{"formula": "Mo4SSe7", "sg": "Pm", "case": "neutral Mo_{i}, 24-site supercell, all Δμ = 0 relative to the elemental phases", "xc": "rev-vdW-DF2", "remark": "doubtful: it includes the strain energy of another functional's geometry", "formation energy [eV]": 2.87}
{"formula": "diamond cubic Si", "sg": "Fd-3m", "xc": "DFT (PBE)", "lattice parameter a [Å]": 5.468, "experimental value": "a = 5.431 Å (face-centred cubic)"}
{"formula": "PdTaNbSe6", "sg": "Cm", "case": "As_{Se} (site 1 of 6), 1 out of 30", "xc": "SevenNet-0 (machine-learned potential)", "remark": "doubtful: it includes the strain energy of another functional's geometry", "energy of substitution [eV]": 1.03}
{"formula": "HfZrTi2Si4", "sg": "Pm", "xc": "r2SCAN meta-GGA", "remark": "doubtful: it includes the strain energy of another functional's geometry", "formation enthalpy [eV atom⁻¹]": -0.83}
{"formula": "VSnS4", "sg": "P2/m", "xc": "PBE+D3(BJ)", "atomic volume [Å³ per atom]": 19.5}
{"formula": "InGaTe2", "sg": "R-3m", "case": "(11-20) surface, slab thickness = 6.4 Å", "xc": "r2SCAN meta-GGA", "work function Φ [eV]": 4.47}
{"formula": "tetradymite-type Bi2Te2Se", "sg": "R-3m", "xc": "DFT-LDA", "theoretical band gap Eg [eV]": 0.18, "experimental value": "band gap 0.3 eV (kawazulite, rhombohedral tetradymite-type, single crystal, 295 K, infrared reflectance with Kramers-Kronig analysis)"}
{"formula": "Hf2ZrSe6", "sg": "C2/m", "case": "sheet, 2 layers", "xc": "PBE+D3(BJ)", "average nearest-neighbor distance [Å]": 2.672, "height difference Δz between the highest and lowest atoms [Å]": 9.273, "mean spacing of neighbouring layers [Å]": 6.089}
{"formula": "TaMoSe4", "sg": "P-6m2", "case": "As_{Se} (next to 3 Ta), 1 out of 16", "xc": "DFT-LDA", "density of electronic states g(E) within roughly 0.4 eV on either side of the Fermi level [states/eV per atom]": 0.402}
{"formula": "hexagonal WSi2", "sg": "P6222", "xc": "DFT (PBE)", "lattice parameter a [Å]": 4.615, "c [Å]": 6.646, "ρ_calc [g/cc]": 9.754, "average nearest-neighbor distance [Å]": 2.579, "shortest interatomic distance [Å]": 2.573, "experimental value": "a = 4.614, c = 6.414 Å (CrSi2 type, hexagonal, 300 K), density 10.12 g/cm³ (CrSi2 type (C40), X-ray density)"}
{"formula": "KNi2Se2", "sg": "I4/mmm", "case": "neutral V_{Ni}, 25 atoms/cell", "xc": "DFT (PBEsol)", "density of electronic states g(E) within roughly 0.4 eV on either side of the Fermi level [states/eV per atom]": 1.048}
{"formula": "TiV3Al2C2", "sg": "P3m1", "case": "neutral Al_{V} (site 1 of 3), 32 atoms/cell", "xc": "DFT (PBEsol)", "density of electronic states g(E) within roughly 0.4 eV on either side of the Fermi level [states/eV per atom]": 0.480}
{"formula": "wurtzite SnC", "xc": "DFT (PBEsol)", "atomic volume [Å³ per atom]": 15.8}
{"formula": "PtPdGeSi", "sg": "Pmn21", "xc": "DFT (PBEsol)", "atomic volume [Å³ per atom]": 15.4}
{"formula": "hexagonal FeGe", "sg": "P6/mmm", "case": "(10-10) surface, 5.7 Å film", "xc": "DFT-LDA", "density of electronic states g(E) within roughly 0.2 eV on either side of the Fermi level [states/eV per atom]": 0.698, "spin polarization P close to the Fermi level [%]": -39.40, "largest local spin magnetic moment μ_spin [μB]": 2.386}
{"formula": "orthorhombic PtSi", "sg": "Pnma", "case": "(010) surface, 9.0 Å film", "xc": "PET-MAD-S 1.6 (machine-learned potential)", "surface energy [J/m²]": 1.60}